GGA-PBEsol gives rocksalt vanadium(III) nitride [Fm3̄m] a density of states N(E) averaged over approximately EF ± 0.2 eV of 0.810 states/eV per atom and a Fermi velocity averaged over the Fermi surface of 4.624 10⁵ m/s.
TPSS predicts that Au3CuSn4 [C2/m] has a density of states N(E) averaged over approximately EF ± 0.2 eV of 0.336 states/eV per atom.
GGA-PBE gives MoW₄ [R3̄m] a density of states N(E) averaged over approximately EF ± 0.2 eV of 0.489 states/eV per atom.
LAK predicts that MoN₅W₄ [Cm] (at a pressure of 12 GPa) has a density of states N(E) averaged over approximately EF ± 0.2 eV of 0.488 states/eV per atom.
LAK predicts that AlCuNb₂ [Pmmm] ((001) in-plane biaxial strain of +1%, no out-of-plane cell relaxation) has a density of states N(E) averaged over approximately EF ± 0.2 eV of 0.567 states/eV per atom.
LDA predicts that S₄TiV [P3̄m1] has a density of states N(E) averaged over approximately EF ± 0.2 eV of 0.592 states/eV per atom, a max. atomic spin moment ms of 0.000 μB and a spin polarization near the Fermi level of 6.46 %.
RPBE predicts that CHfNTi [R3m] has a density of states N(E) averaged over approximately EF ± 0.2 eV of 0.309 states/eV per atom and a Fermi velocity averaged over the Fermi surface of 6.433 10⁵ m/s.
GGA-PBE predicts that BiMg₂ [P6/mmm] (remark: doubtful) has a density of states N(E) averaged over approximately EF ± 0.2 eV of 0.545 states/eV per atom and a Fermi velocity averaged over the Fermi surface of 8.908 10⁵ m/s.
GGA-PBEsol predicts that AgIn₃O₂ [R3̄m] has a density of states N(E) averaged over approximately EF ± 0.2 eV of 0.422 states/eV per atom.
GGA-PBEsol predicts that MAX-phase CGaMo₂ (-2.4% [11̄00] uniaxial strain, lateral dimensions fixed) has a density of states N(E) averaged over approximately EF ± 0.2 eV of 0.534 states/eV per atom, a strain energy per atom of 7.645 meV atom⁻¹ and a uniaxial stress (+ tensile, − compressive) of -8.006 GPa.
GGA-PBEsol gives AlBGaSb₃ [P3m1] a density of states N(E) averaged over approximately EF ± 0.2 eV of 0.043 states/eV per atom.
BLYP gives PtNi [R-3m] a density of states N(E) averaged over approximately EF ± 0.2 eV of 1.410 states/eV per atom, a Fermi velocity averaged over the Fermi surface of 3.415 10⁵ m/s, a spin polarization near the Fermi level of -65.90 % and a max. atomic spin moment ms of 0.762 μB. As measured, Ni0.5Pt0.5 (alloy, Fm-3m) has an ordered moment of 0.28 μB (for Ni, magnetic diffuse neutron scattering).
LAK predicts that In₃NPSb [P3m1] has a density of states N(E) averaged over approximately EF ± 0.2 eV of 0.170 states/eV per atom.
GGA-PBEsol predicts that Hf4Sn2CN [P-3m1] (on the lattice of Ti4Sn2CN) has a density of states N(E) averaged over approximately EF ± 0.2 eV of 0.290 states/eV per atom.
GGA-PBE gives RuSi₂ [Fm3̄m] a density of states N(E) averaged over approximately EF ± 0.2 eV of 0.759 states/eV per atom and a Fermi velocity averaged over the Fermi surface of 5.613 10⁵ m/s.
r²SCAN gives diiron nitride (Fe₂N) [P3̄1m] a density of states N(E) averaged over approximately EF ± 0.2 eV of 0.853 states/eV per atom, a spin polarization near the Fermi level of -32.52 % and a max. atomic spin moment ms of 2.141 μB. In experiments on Fe2N (Pbcn), the ordered moment is 0.06 μB (for Fe, average moment per Fe).